Calculated properties

In the lab, unstrained Ga0.5In0.5P (alloy, F-43m) shows a band gap of 1.9 eV (298 K, direct, random alloy (disordered Ga/In)).
Q: What does HSE06@PBE give for CuAu-type InGaP2 (-1.5% biaxial strain in the (001) plane)?
A: The calculated bandgap energy is 1.84 eV.

Q: What does PET-OMat-S (machine-learned potential) give for TiNbCu2 (space group Pmmm)?
A: The shear modulus (VRH average) is 40.07 GPa, the isotropic Young's modulus in the Voigt–Reuss–Hill (VRH) scheme is 109.4 GPa, the VRH Poisson's ratio is 0.365, the polycrystalline longitudinal sound velocity is 4.997 km/s, the S-wave velocity of the polycrystalline material is 2.302 km/s and the elastic-constant Debye temperature TD is 315.2 K.

When unstrained CdTe (F-43m) is measured, the band gap is 1.49 eV (300 K).
Q: What does B3LYP give for zinc-blende CdTe (space group F-43m) (+1% biaxial strain in the (001) plane)?
A: The calculated lowest direct band-gap energy E_dir is 1.778 eV.

Q: What does PBE give for rocksalt hafnium carbide (+1.5% uniaxial strain along [001])?
A: The out-of-plane (c-axis) ρλ product is 26.45 10⁻¹⁶ Ω m², the strain energy is 3.843 meV atom⁻¹ and the tension-positive uniaxial stress is 6.480 GPa.

Task: estimate the PBE result for ZnIn2 intermetallic (space group Fm-3m, No. 225).
Answer: density of states within about 0.2 eV of the Fermi energy 0.374 states/eV per atom, avg. Fermi velocity vF 13.08 10⁵ m/s, shear modulus (VRH average) 13.37 GPa, isotropic Young's modulus in the Voigt–Reuss–Hill (VRH) scheme 36.41 GPa, elastic constant C11 62.12 GPa and elastic constant C12 34.46 GPa

Q: What does PET-MAD-S 1.6 (machine-learned potential) give for InAlPAs (space group P3m1, No. 156) (+1.2% biaxial strain in the (0001) plane)?
A: The volume per atom is 24.8 A^3/atom.

Task: estimate the PBE result for perovskite Ti3AlC.
Answer: density of states within about 0.2 eV of the Fermi energy 0.601 states/eV per atom

Q: What does CHGNet 0.3.0 (machine-learned potential) give for CuAu-ordered GaAlAs2 (+1.6% uniaxial strain along [001], other dimensions held)?
A: The strain energy is 1.112 meV atom⁻¹ and the tension-positive uniaxial stress is 0.936 GPa.

Q: What does PET-OMAD-S (machine-learned potential) give for Ca3NSb (space group Pm-3m) (-0.8% uniaxial strain along [001])?
A: The strain energy is 0.565 meV atom⁻¹ and the tension-positive uniaxial stress is -1.024 GPa.

Measurements on unstrained GeTe (Fm-3m) find a volume of 27.16 Å³/atom (diffraction).
Q: What does r2SCAN give for alpha-germanium telluride (-3% biaxial strain in the (0001) plane)?
A: The volume per atom is 27.4 A^3/atom.

Q: What does PET-OMAD-S (machine-learned potential) give for CaCdC2O6 (space group R-3, No. 148)?
A: The shear modulus (VRH average) is 32.74 GPa, the isotropic Young's modulus in the Voigt–Reuss–Hill (VRH) scheme is 87.58 GPa, the elastic constant C11 is 168.1 GPa, the elastic constant C12 is 81.02 GPa, the elastic constant C13 is 67.97 GPa and the elastic constant C33 is 90.55 GPa.

Q: What does PET-MAD-S 1.6 (machine-learned potential) give for VNbCN (space group P3m1, No. 156)?
A: The K0 is 267 GPa.

Task: estimate the PBE result for TiAgAl (space group I4mm).
Answer: E_f -0.22 eV per atom

Task: estimate the SevenNet-l3i5 (machine-learned potential) result for sodium mercury fluoride (NaHgF2) (space group R-3m, No. 166) (remark: doubtful: it relaxed to a cell whose proportions differ from the given one's by over 8%; without LO-TO splitting).
Answer: top zone-centre optical mode 327 1/cm

Task: estimate the r2SCAN result for NaS4I (space group I41/amd, No. 141) (remark: doubtful).
Answer: unit-cell parameter c 18.45 Å and average distance from the S site to its first coordination shell 1.930 Å

In the lab, unstrained LiBO2 (P21/c) shows an optical gap of 7.56 eV (vacuum-UV transmission cutoff).
Task: estimate the PBE result for tetragonal lithium metaborate (+0.75% biaxial strain in the (001) plane).
Answer: calculated bandgap energy 7.83 eV

Task: estimate the GFN1-xTB (tight binding) result for GeSi3 (space group P3m1, No. 156) (-1% biaxial strain in the (0001) plane).
Answer: strain energy 2.592 meV atom⁻¹ and half-trace of the in-plane stress tensor (compression negative) -1.845 GPa

As measured, PbSe (NaCl type, Fm-3m) at ambient pressure has a zone-centre TO phonon of 44 cm⁻¹ (77 K).
Q: What does PBE give for clausthalite (lead selenide) (at 2 GPa) (remark: without LO-TO splitting)?
A: The top zone-centre optical mode is 52 1/cm.

In experiments on Pt3In (Pm-3m), the Debye temperature is 272 K (Cu3Au type, calorimetric, extrapolated to 0 K).
Task: estimate the PBEsol result for Cu3Au-type Pt3In.
Answer: elastic constant C44 97.46 GPa, VRH Poisson's ratio 0.350, polycrystalline longitudinal sound velocity 4.259 km/s, S-wave velocity of the polycrystalline material 2.045 km/s and elastic-constant Debye temperature TD 272.1 K

In experiments on Al (Fm-3m), the volume is 16.60 Å³/atom (diffraction).
Task: estimate the PBEsol result for aluminum.
Answer: volume per atom 16.2 A^3/atom

Experiment gives unstrained Ca (Fm-3m) a volume of 43.63 Å³/atom (299 K, diffraction).
Q: What does PET-OMAD-S (machine-learned potential) give for fcc calcium (-4.5% biaxial strain in the (001) plane)?
A: The volume per atom is 38.9 A^3/atom.

Q: What does vdW-DF give for ZnSiN2 (space group R3m)?
A: The elastic-constant Debye temperature TD is 645.3 K.

Q: What does HSE06 give for cubic strontium fluoride?
A: The calculated lowest direct band-gap energy E_dir is 9.195 eV.

Q: What does PET-OMAD-S (machine-learned potential) give for WSiC2 (space group P63mc, No. 186) (remark: without LO-TO splitting)?
A: The top zone-centre optical mode is 776 1/cm.